{"formula": "MoTe2", "sg": "P21/m", "case": "sheet, 1 layer", "xc": "PBE+D3(BJ)", "mean nearest-neighbour (NN) spacing [Å]": 2.724, "thickness excluding van der Waals radii [Å]": 4.128, "unit-cell parameter a [Å]": 3.359, "unit cell dimension b [Å]": 6.347}
{"formula": "Zr2CS MAX phase", "sg": "P63/mmc", "case": "N substituting for C, 1 in 8", "xc": "PET-OMat-S (machine-learned potential)", "energy of substitution [eV]": -1.27}
{"formula": "L12 Ag3In", "case": "neutral oxygen interstitial (O_i), supercell of 32 atoms", "xc": "r2SCAN", "density of states within about 0.4 eV of the Fermi energy [states/eV per atom]": 0.277}
{"formula": "Li4Mg8Ga3Ag", "sg": "Pm-3m", "xc": "PBE", "enthalpy of formation [eV per atom]": -0.20}
{"formula": "NaLaTe2", "sg": "R-3m", "xc": "vdW-DF-C09", "remark": "doubtful: it includes the strain energy of another functional's geometry", "enthalpy of formation [eV per atom]": -1.40}
{"formula": "RuIr2Si6", "sg": "#139", "xc": "PBEsol", "enthalpy of formation [eV per atom]": -0.45}
{"formula": "NbAs", "sg": "I41md", "case": "(110) surface, 4.9 Å film", "xc": "PBEsol", "mean nearest-neighbour (NN) spacing [Å]": 2.586, "film thickness t from the outermost nuclear positions [Å]": 3.981, "shortest interatomic contact [Å]": 2.565}
{"formula": "ZrTiNbN3", "sg": "#44", "case": "(010) facet, thickness t = 6.6 Å", "xc": "PBEsol", "density of states within about 0.2 eV of the Fermi energy [states/eV per atom]": 0.389}
{"formula": "GaP", "case": "(110) facet, thickness t = 5.8 Å", "xc": "MS2", "VBM depth below vacuum [eV]": 5.67, "observed": "ionisation energy 5.98 eV (single crystal, (110) face, 1x1 surface)"}
{"formula": "CaBrCl", "sg": "#10", "xc": "PBEsol", "remark": "doubtful: the cells may differ in a second way, such as a distortion that only some of them made, so their differences needn't come from the stated change", "εs": 7.4}
{"formula": "ordered W0.75Mo0.25S2", "sg": "#25", "case": "neutral missing sulfur atom (v_S) (site 1 of 4), supercell of 24 atoms", "xc": "HSE06", "calculated maximum gap around the Fermi energy [eV]": 0.968, "calculated ε(lowest unoccupied) − ε(highest occupied) [eV]": 0.968, "observed": "W0.75Mo0.25S2 (alloy, P63/mmc): optical gap 1.9 eV (1 layer, reflectance contrast at room temperature)"}
{"formula": "LaRhO3", "sg": "#62", "xc": "HSE06", "calculated maximum gap around the Fermi energy [eV]": 2.152, "calculated ε(lowest unoccupied) − ε(highest occupied) [eV]": 2.152, "observed": "band gap 1.6 eV"}
{"formula": "ordered In0.6Al0.4P", "sg": "#44", "case": "neutral indium on the aluminum site (In_Al), vs. pure elements, 30 atoms/cell", "xc": "PBE+D3", "remark": "doubtful: it includes the strain energy of another functional's geometry", "E_f [eV]": 0.75}
{"formula": "Ge3Si2C3", "sg": "#156", "xc": "GFN1-xTB (tight binding)", "density of states within about 0.4 eV of the Fermi energy [states/eV per atom]": 0.130}
{"formula": "Ti2TaVO8", "sg": "Pmm2", "xc": "PBEsol", "crystal density [g/cm^3]": 3.683, "mean nearest-neighbour (NN) spacing [Å]": 1.859, "unit-cell parameter a [Å]": 3.884, "unit cell dimension b [Å]": 6.114, "lattice parameter c [Å]": 8.651, "mean V–neighbor distance (5 nearest neighbors) [Å]": 1.901}
{"formula": "ilmenite-type LiTaO3", "case": "(0001) facet, thickness t = 4.8 Å", "xc": "SevenNet-0 (machine-learned potential)", "specific surface energy [J/m²]": 0.26}
{"formula": "FeCo4", "sg": "#12", "case": "(001) facet, thickness t = 5.3 Å", "xc": "PBEsol", "electron work function [eV]": 4.63}
{"formula": "Mn3NiTi2O8", "sg": "#166", "xc": "SevenNet-0 (machine-learned potential)", "remark": "not the ground state", "arithmetic mean of the Voigt and Reuss shear moduli [GPa]": 46.66, "modulus of elasticity (Hill average) [GPa]": 126.9, "Γ-point frequency of the computational cell's topmost phonon branch [cm^-1]": 705.9, "mixing enthalpy with respect to Fd-3m Ni2TiO4 and Fd-3m Mn2TiO4 [meV/atom]": 2.713, "Poisson's ratio (Voigt–Reuss–Hill average)": 0.360, "polycrystalline P-wave velocity [km s⁻¹]": 6.833}
{"formula": "HfZr2TiO8", "sg": "#82", "case": "bismuth on the hafnium site (Bi_Hf), 1 in every 4 substituted", "xc": "LDA", "M_tot per cell [μ_B]": 1, "highest spin moment of any atom [μ_B]": 0.119}
{"formula": "WMoS4", "sg": "P-3m1", "xc": "HSE06@PBE", "calculated maximum gap around the Fermi energy [eV]": 1.312, "calculated ε(lowest unoccupied) − ε(highest occupied) [eV]": 1.312, "observed": "WMoS4 (alloy, P63/mmc): band gap 1.4 eV (photoluminescence at ambient conditions)"}
{"formula": "Hf2ZrTiN4", "sg": "P2/m", "case": "O substituting for N (next to 3 Hf, 2 Ti and 1 Zr), 25% O", "xc": "r2SCAN", "unit-cell parameter a [Å]": 5.486, "unit cell dimension b [Å]": 3.194, "lattice parameter c [Å]": 5.483, "average nearest-neighbor distance at the 6-coordinate dopant site [Å]": 2.344, "relative change in volume per atom [%]": 1.003}
{"formula": "Hf2Ti2CN", "sg": "Cmmm", "case": "(010) surface, 15.3 Å film", "xc": "rev-vdW-DF2", "density of states within about 0.2 eV of the Fermi energy [states/eV per atom]": 0.704}
{"formula": "PbO", "case": "nanosheet", "xc": "HSEsol", "electron affinity χ [eV]": 1.82}
{"formula": "Ge", "sg": "#206", "case": "(110) facet, d_slab = 7.5 Å, hydrogen termination", "xc": "PBE", "surface energy γ relative to the bulk crystal and gas-phase H2 [J/m²]": 0.397}